Computed values

ordered Cd0.5Zn0.5S (space group P3m1, no. 156)
functional: Stillinger-Weber (force field)
volume: 22.2 Å³/atom

Pt-Au compound PtAu (space group P4/mmm, no. 123), under biaxial strain of -1% in the (110) plane
functional: r²SCAN+rVV10
volume: 16.2 Å³/atom

ordered LaScSn0.5Si0.5 (space group I4mm, no. 107), under biaxial strain of +1% in the (001) plane
functional: PBEsol
lattice constant a: 4.442 Å
lattice constant c: 16.20 Å
density: 5.345 g/cm³
mean distance to the nearest neighbour: 3.021 Å
shortest distance from Sn to its first shell of neighbours: 3.053 Å
longest distance from Sn to its first shell of neighbours: 3.351 Å

ordered Ba0.5Sr0.5Cl2 (space group P4/mmm, no. 123)
functional: PBEsol
bulk modulus: 36 GPa

ScAlO3 (scandium orthoaluminate) (space group R3c, no. 161), under biaxial strain of +3% in the (0001) plane
functional: LDA
computed band gap: 4.29 eV

TiO2 (space group Fd-3m), -2.4% biaxial strain in the (001) plane
functional: PBEsol
lowest optical phonon at the zone centre (negative if imaginary): -64.48 cm⁻¹
mean electronic relative permittivity: 3.227
long-wavelength refractive index (mean over directions): 1.796
birefringence (extraordinary less ordinary index): 0.058
experiment: unstrained TiO2 (anatase, I41/amd): refractive index = 2.554 (at 589 nm); unstrained TiO2 (rutile, P42/mnm): electronic permittivity = 7.33 (low temperature), size of the birefringence = 0.287 (mean value)

zinc-blende ZnS, under biaxial strain of -0.5% in the (111) plane
functional: PBEsol
volume: 19.1 Å³/atom
experiment: unstrained ZnS (F-43m): volume = 19.78 Å³/atom (diffraction)

HgPbSSe (space group P3m1)
functional: PBEsol
mean electron effective mass: 0.11 m_e

TeCrO6 (space group Amm2, no. 38)
functional: rev-vdW-DF2
remark: doubtful
density of states within about 0.2 eV of the Fermi level: 0.163 states/eV per atom

MgZn4O5 (space group C2/m), +2.25% uniaxial strain along [001]
functional: LDA
computed band gap: 1.33 eV
experiment: Mg0.2Zn0.8O (wurtzite, P63mc): band gap = 3.58 eV (film, 300 K, UV-Vis transmittance and reflectance)

magnesium silver phosphide (MgAgP) (space group P-62m, no. 189)
functional: PET-OMat-S (machine-learned potential)
lowest optical phonon at the zone centre (negative if imaginary): 38.59 cm⁻¹

manganese gallium germanide (Mn6GaGe) (space group P4/mmm, no. 123)
functional: PET-OMat-S (machine-learned potential)
shear modulus (Hill average): 60.60 GPa
Young's modulus (Hill average): 159.2 GPa
elastic constant C11: 278.6 GPa
elastic constant C12: 22.81 GPa
elastic constant C13: 127.2 GPa
elastic constant C33: 171.0 GPa

ordered CoGe0.25Si0.75 (space group P21, no. 4)
functional: r2SCAN
lattice constant a: 5.275 Å
lattice constant b: 5.998 Å
lattice constant c: 5.927 Å
density: 6.952 g/cm³
mean distance to the nearest neighbour: 2.274 Å
β of the conventional cell: 90.01 °

SiO2 (silicon(IV) oxide) (space group C2, no. 5)
functional: PBE
remark: doubtful
hole mass (harmonic mean over directions): 4.590 m_e

ordered RuSn0.25Si0.75 (space group R3, no. 146)
functional: MACE-MPA-0 (machine-learned potential)
elastic constant C44: 87.29 GPa
Poisson's ratio (Hill average): 0.263
longitudinal speed of sound in a polycrystal: 5.720 km/s
transverse speed of sound in a polycrystal: 3.245 km/s
elastic Debye temperature: 441.4 K

CdGeI4 (space group Pm), -1.5% uniaxial strain along [010]
functional: PBE+D3(BJ)
lattice constant a: 7.327 Å
lattice constant b: 4.172 Å
lattice constant c: 20.68 Å
density: 5.458 g/cm³
mean distance to the nearest neighbour: 2.993 Å
shortest distance from I to its first shell of neighbours: 2.990 Å

V11ReB8 (space group P2/m)
functional: PBE
formation energy: -0.72 eV/atom

B2 cobalt monoaluminide, under biaxial strain of +0.5% in the (110) plane
functional: PBE
density of states within about 0.2 eV of the Fermi level: 0.450 states/eV per atom
mean Fermi velocity: 3.035 10⁵ m/s
energy relative to the unstrained cell: 0.715 meV/atom
mean in-plane stress, positive in tension: 1.903 GPa

ordered Zr0.25Ti0.75O2 (space group P2/m, no. 10), under biaxial strain of -2% in the (010) plane
functional: GFN1-xTB (tight binding)
computed smallest direct gap: 1.558 eV

ordered In0.8Ga0.2As0.2Sb0.8 (space group R-3m, no. 166), at a pressure of 0.5 GPa
functional: LDA
density of states within about 0.2 eV of the Fermi level: 0.568 states/eV per atom

MnS (manganous sulfide) (space group Cmc21, no. 36), under uniaxial strain of +1.5% in the [100] direction, other dimensions fixed
functional: LDA
remark: doubtful
mean electron effective mass: 2.47 m_e

barium lanthanum cobalt oxide (BaLaCo2O6) (space group P4/mmm, no. 123), AFM, alternating (001) planes
functional: LDA+U
remark: doubtful
largest spin moment on one atom: 1.637 μB

titanium boride (Ti2B) (space group Fd-3m, no. 227)
functional: WC
density of states within about 0.4 eV of the Fermi level: 0.878 states/eV per atom

BaSb2O6 (space group P-31m), +1.2% biaxial strain in the (0001) plane
functional: r2SCAN
remark: without LO-TO splitting
highest zone-center phonon frequency: 654 cm-1

Co-Pd-Pt compound CoPdPt (space group P3m1, no. 156), at the lattice parameters of CoPdNi
functional: r2SCAN
computed band gap: 0.00 eV

Rh-Pt-Cd compound RhPtCd4 (space group I4/mmm, no. 139)
functional: MACE-MPA-0 (machine-learned potential)
lowest optical phonon at the zone centre (negative if imaginary): 29.43 cm⁻¹

cubic strontium titanium trioxide, under uniaxial strain of +2.25% in the [111] direction, other dimensions fixed
functional: r2SCAN
computed band gap: 2.10 eV
experiment: unstrained SrTiO3 (cubic perovskite, Pm-3m): band gap = 3.25 eV

wurtzite aluminium arsenide, at the lattice parameters of GaAs
functional: PET-OMAD-S (machine-learned potential)
lowest optical phonon at the zone centre (negative if imaginary): 60.90 cm⁻¹

ScAl2B5P8 (space group Cm)
functional: LDA
hole mass (harmonic mean over directions): 0.339 m_e

strontium zirconium nitride (SrZrN2) (space group R-3m, no. 166), biaxially strained by -2.4% in the (0001) plane, cell otherwise fixed
functional: PET-MAD-S 1.6 (machine-learned potential)
remark: without LO-TO splitting
highest zone-center phonon frequency: 635 cm-1

Mn2S3 (dimanganese trisulfide) (space group R-3c, no. 167)
functional: PET-OMat-S (machine-learned potential)
volume: 15.3 Å³/atom

Al7P4As3 (space group R3m, no. 160), R3m configuration, 29% heteroatomic pairs
functional: LDA
remark: doubtful: it includes the strain energy of another functional's geometry
energy relative to the R3m order with 43% unlike pairs: 0.077 meV/atom